{"formula": "In₇AlP₈", "sg": "F4̄3m", "xc": "r²SCAN", "volume [Å³ per atom]": 25.0}
{"formula": "Cu₂AlSe₂S", "sg": "P3̄m1", "case": "no spin", "xc": "HSE06", "volume [Å³ per atom]": 20.4}
{"formula": "Tl5Ag4Te4", "sg": "I4/m", "xc": "r²SCAN", "volume [Å³ per atom]": 29.4}
{"formula": "Ba4Ru6O19", "sg": "I23", "xc": "r²SCAN", "volume [Å³ per atom]": 14.4}
{"formula": "ScSnO", "sg": "P4/nmm", "xc": "PBEsol", "volume [Å³ per atom]": 17.1}
{"formula": "Ca₃Pd₃Al", "sg": "Cmcm", "xc": "r²SCAN", "volume [Å³ per atom]": 22.3}
{"formula": "Heusler Ni₂TaGa", "experimental value": "volume = 13.05 Å³/atom (diffraction)", "xc": "r²SCAN", "volume [Å³ per atom]": 13.0}
{"formula": "Zr5MoZn4", "sg": "P4/mmm", "xc": "r²SCAN", "volume [Å³ per atom]": 18.5}
{"formula": "BiAlSe₃", "sg": "Ama2", "xc": "r²SCAN+D4", "volume [Å³ per atom]": 29.4}
{"formula": "GeAsTe₃", "sg": "P2₁/m", "xc": "r²SCAN+rVV10", "volume [Å³ per atom]": 28.7}
{"formula": "CoSc₇Br₁₂", "sg": "R3̄", "xc": "r²SCAN+rVV10", "volume [Å³ per atom]": 26.1}
{"formula": "NbS3-I", "sg": "P-1", "xc": "r²SCAN", "volume [Å³ per atom]": 20.0}